Computed values

AgAlTe2 (I-42d, #122), (100) in-plane biaxial strain of -3%; mBJ; directionally averaged hole effective mass (harmonic mean) 0.453 mₑ
CCl2F2 (Fdd2, #43), P = 3 GPa; rev-vdW-DF2 (remark: doubtful); directionally averaged hole effective mass (harmonic mean) 5.395 mₑ
SrB2O4 (Cccm), on the lattice of CaB2O4; r²SCAN-L; directionally averaged hole effective mass (harmonic mean) 1.449 mₑ; optical transition energy (median) 14.13 eV
AlIn5P6 (Pm, #6); PBEsol; directionally averaged hole effective mass (harmonic mean) 0.181 mₑ
FGaS (P3m1, #156); rVV10; directionally averaged hole effective mass (harmonic mean) 1.751 mₑ
ZrS3 (Cmcm), +1.5% uniaxial strain along [001], other dimensions held; rev-vdW-DF2; directionally averaged hole effective mass (harmonic mean) 2.041 mₑ; E_strained − E_unstrained 1.958 meV atom⁻¹; uniaxial stress (tension positive) 2.110 GPa; vs experiment: unstrained ZrS3 (P21/m): hole mass 0.49 m_e (along a, nano-ARPES)
B2GaLaO6 (R-3, #148), lattice parameters set to YGaB2O6 values; HSE06 (remark: doubtful); directionally averaged hole effective mass (harmonic mean) 2.123 mₑ
1T-HfS2 (P-3m1), +2% uniaxial strain along [0001], other dimensions held; r2SCAN; directionally averaged hole effective mass (harmonic mean) 0.357 mₑ
O8PbSrV2 (P-3, #147); r2SCAN (remark: doubtful); directionally averaged hole effective mass (harmonic mean) 3.002 mₑ
CsNa2As (R-3m); PBEsol+D3 (remark: doubtful: the gap is so narrow that the bands may be inverted); directionally averaged hole effective mass (harmonic mean) 0.156 mₑ
Al6GaN8Sc (P3m1, #156); PBEsol; directionally averaged hole effective mass (harmonic mean) 0.805 mₑ; optical transition energy (median) 7.765 eV
C54H58Sn2 (P-1, #2); MGGAC; directionally averaged hole effective mass (harmonic mean) 1.825 mₑ
N2Se2Sr5 (C2/m, #12); GLLB-SC; directionally averaged hole effective mass (harmonic mean) 2.149 mₑ
BeZn3TeS3 (Imm2), Cm order with 42% unlike pairs; rSCAN; directionally averaged hole effective mass (harmonic mean) 0.354 mₑ; E − E(R3m ordering) 10.02 meV atom⁻¹
CO5PuRb (P63/mmc, #194); PBEsol (remark: doubtful); directionally averaged hole effective mass (harmonic mean) 9.291 mₑ
Li2ScTe4Y (P-1, #2); r2SCAN; directionally averaged hole effective mass (harmonic mean) 0.334 mₑ; E − E(P2/m ordering) 51.07 meV atom⁻¹
CsK2InBr4 (I4/mmm), at 4 GPa; PBEsol; directionally averaged hole effective mass (harmonic mean) 0.287 mₑ
AgGaS2 (P3m1, #156); LDA; directionally averaged hole effective mass (harmonic mean) 0.513 mₑ
Ba2IKO6 (R-3, #148), +0.8% [11-20] uniaxial strain; HLE16 (remark: doubtful: the cells may differ in a second way, such as a distortion that only some of them made, so their differences needn't come from the stated change); directionally averaged hole effective mass (harmonic mean) 3.049 mₑ
BaClSe2Y (P4/mmm, #123); PBEsol; directionally averaged hole effective mass (harmonic mean) 0.457 mₑ; arithmetic mean of the Voigt and Reuss shear moduli 24.43 GPa; E_Hill 62.98 GPa; elastic constant C11 109.5 GPa; elastic constant C12 24.65 GPa
La2O6SnSr (R-3, #148), lattice parameters set to CaLa2SnO6 values; LDA; directionally averaged hole effective mass (harmonic mean) 1.040 mₑ
BaLaPSe (R3m, #160); mTASK; directionally averaged hole effective mass (harmonic mean) 0.690 mₑ
C7H3F2N (P21/m, #11), P = 2 GPa; mBJ (remark: doubtful); directionally averaged hole effective mass (harmonic mean) 2.586 mₑ
Kr (Fm-3m, #225), (111) in-plane biaxial strain of +2%; LDA; directionally averaged hole effective mass (harmonic mean) 2.692 mₑ
Mg2SSe4Zn3 (R3m, #160); PBEsol; directionally averaged hole effective mass (harmonic mean) 0.303 mₑ
AgAl2CuS2Te2 (C2, #5), ordered P1 structure with 50% unlike-atom pairs; PBEsol+D3(BJ) (remark: doubtful); directionally averaged hole effective mass (harmonic mean) 0.526 mₑ
BaCu2O2 (I41/amd, #141); optB88-vdW; directionally averaged hole effective mass (harmonic mean) 0.919 mₑ
As2C2F12N2Te4 (P21/c, #14), P = 3 GPa; r²SCAN+D4 (remark: doubtful); directionally averaged hole effective mass (harmonic mean) 2.307 mₑ
C2F3N (P21/c, #14), P = 1.5 GPa; LDA (remark: doubtful); directionally averaged hole effective mass (harmonic mean) 8.961 mₑ
Rb3K2LiSb2 (R-3m); mBJ (remark: doubtful); directionally averaged hole effective mass (harmonic mean) 1.895 mₑ
Al2AsSb (Aem2, #39); BEEF-vdW (remark: doubtful); directionally averaged hole effective mass (harmonic mean) 0.377 mₑ
C12H8AgN5Se3 (C2, #5); rVV10; directionally averaged hole effective mass (harmonic mean) 0.399 mₑ